First-principles data

PBE+U run on Mn₃RhO₆ (P2₁/c, monoclinic) finished: maximum site-projected spin moment = 4.220 μ_B
PBE+D3 run on Ga₃AsSb₂ (P3m1, trigonal), +1% (0001) biaxial strain (remark: doubtful) finished: mean density of states in a window of roughly ±0.2 eV centred on EF = 0.047 states/eV per atom
SevenNet-0 (machine-learned potential) run on Sn₃Cu₅Ni₄ (P3m1, trigonal) finished: V/N = 13.7 Å³ per atom
GGA-PBEsol run on SnPSe₃ (P2₁/c, monoclinic) (remark: doubtful: it includes the strain energy of another functional's geometry) finished: enthalpy of formation = -0.23 eV atom⁻¹
LDA (VWN) run on ReBaO₃ (P6₃/mmc, hexagonal) finished: mean density of states in a window of roughly ±0.2 eV centred on EF = 0.486 states/eV per atom
r²SCAN run on Mn₉Ag₂O₁₉ (C2/m, monoclinic) finished: maximum site-projected spin moment = 3.570 μ_B
MS2 run on Sn₂Ag₃Au₃ (Pmm2, orthorhombic), at a pressure of 10 GPa finished: mean density of states in a window of roughly ±0.2 eV centred on EF = 0.306 states/eV per atom
GGA-PBE run on Sb₂FeGaO₆ (R3, rhombohedral), biaxially strained by -3% in the (0001) plane, cell otherwise fixed (remark: doubtful: the k-points may have missed a band edge, or a crossing of bands) finished: harmonic mean of the directional hole effective masses = 2.499 mₑ
GFN1-xTB (tight binding) run on wurtzite BP (P63mc), +1% biaxial strain in the (0001) plane, other dimensions held (remark: doubtful) finished: electron band mass = 0.58 mₑ; vs experiment: unstrained BP (zincblende, F-43m): electron mass = 0.67 m_e (300 K)
GGA-PBE run on L12 Sn₃La finished: mean magnitude of the group velocity on the Fermi surface = 5.941 10⁵ m/s
GFN1-xTB (tight binding) run on Al₄Ga₄P₃As₅ (Pm, monoclinic), +1.6% [010] uniaxial strain finished: V/N = 22.5 Å³ per atom
r²SCAN run on CuRu₃ (Pmm2, orthorhombic) finished: enthalpy of formation = 0.24 eV atom⁻¹
SevenNet-0 (machine-learned potential) run on RhBi2 (P21/c), -3% biaxial strain in the (001) plane finished: E_strain = 14.64 meV atom⁻¹, average in-plane normal stress (+ tensile, − compressive) = -2.904 GPa
LDA (VWN) run on PbGe (P63mc), +0.75% biaxial strain in the (11-20) plane finished: mean density of states in a window of roughly ±0.2 eV centred on EF = 0.196 states/eV per atom, mean magnitude of the group velocity on the Fermi surface = 4.864 10⁵ m/s
GGA-PBE run on Hg4CBr4 (I4/mmm), on the lattice of Cd4CBr4 finished: nearest-neighbor distance averaged over all atoms = 2.696 Å, average distance from the Hg site to the atoms in its nearest-neighbour shell = 2.455 Å
optB88-vdW run on Pb4SSe2Te (Pm) finished: harmonic mean of the directional hole effective masses = 0.247 mₑ
GGA-PBEsol run on InGaSe3 (P63/mmc) (remark: doubtful) finished: Voigt–Reuss–Hill shear modulus = 16.55 GPa, E_Hill = 45.65 GPa, single-crystal elastic constant C11 = 82.24 GPa, single-crystal elastic constant C12 = 69.72 GPa, single-crystal elastic constant C13 = 36.83 GPa, single-crystal elastic constant C33 = 115.2 GPa
GGA-PBEsol run on Zr₅C₂N₃ (R3̄m, rhombohedral), +1.5% (0001) biaxial strain finished: calculated E_gap = 0.00 eV
PBE+D3(BJ) run on Ga2NP (P3m1) finished: V/N = 16.1 Å³ per atom
GGA-PBEsol run on ZnGeN₂ (R3̄m, rhombohedral) finished: single-crystal elastic constant C33 = 427.1 GPa, single-crystal elastic constant C44 = 61.92 GPa, Poisson's ratio νH in the Hill approximation = 0.288, longitudinal wave speed cL in a polycrystal = 7.105 km/s, vt (polycrystal) = 3.874 km/s, Debye characteristic temperature from elastic data = 607.8 K
DFT-LDA run on GaAlNP (P3m1), +3% uniaxial strain along [0001] (remark: without LO-TO splitting) finished: top zone-centre optical mode = 527 1/cm
GGA-PBEsol run on Ni₆CoMn (P4/mmm, tetragonal), -0.8% (001) biaxial strain finished: strain along the (001) plane normal = 0.885 %
GGA-PBEsol run on Pb₂Pt₂YGd (R3m, rhombohedral) finished: V/N = 24.8 Å³ per atom
GGA-PBE run on CdAl₃Mg₁₀ (Cm, monoclinic) finished: V/N = 21.7 Å³ per atom
HSE06@PBE run on β-Mg₃As₂, -1% (101̄0) biaxial strain (remark: doubtful: the k-points may have missed a band edge, or a crossing of bands) finished: calculated E_gap = 1.47 eV; vs experiment: unstrained Mg3As2 (cubic, Ia-3): band gap = 2.6 eV
PET-OMat-S (machine-learned potential) run on Ge₂Mg₂SeTe₃ (P4/mmm, tetragonal) finished: wavenumber of the lowest-lying optical phonon at the Brillouin zone centre (negative if imaginary) = -100.9 1/cm
GGA-PBEsol run on TaW (Cmmm, orthorhombic) finished: mean density of states in a window of roughly ±0.2 eV centred on EF = 0.752 states/eV per atom, mean magnitude of the group velocity on the Fermi surface = 6.381 10⁵ m/s
GGA-PBE run on GaSb-I finished: Voigt–Reuss–Hill shear modulus = 28.75 GPa, E_Hill = 71.02 GPa, single-crystal elastic constant C11 = 71.90 GPa, single-crystal elastic constant C12 = 31.14 GPa, single-crystal elastic constant C44 = 36.19 GPa, empirical Vickers hardness estimate = 4.341 GPa; vs experiment: shear modulus = 34.2 GPa (isotropic average of measured elastic constants), Young's modulus = 85 GPa (polycrystal, 298 K), C11 = 88.4 GPa (cubic, single crystal), C12 = 40.33 GPa (298 K, ultrasonic wave velocities), C44 = 43.3 GPa (zincblende, single crystal), Knoop hardness = 4.48 GPa (sphalerite, varies by 0.27 GPa with indenter orientation)
GGA-PBEsol run on ScCuFe2S4 (P4/mmm) finished: magnetic moment per atom = 0.56 μB per atom
GGA-PBEsol run on CdZn3Se4 (P3m1) finished: enthalpy of formation = -0.62 eV atom⁻¹
RPBE run on PtSiCSn (P3m1), at 12 GPa finished: mean density of states in a window of roughly ±0.2 eV centred on EF = 0.276 states/eV per atom
r2SCAN+rVV10 run on Ag₄ScMg₃ (P4/mmm, tetragonal), P4/mmm-ordered, unlike-pair fraction 33% (remark: doubtful: it includes the strain energy of another functional's geometry) finished: energy per atom referenced to the Im3̄m atomic arrangement = -46.28 meV atom⁻¹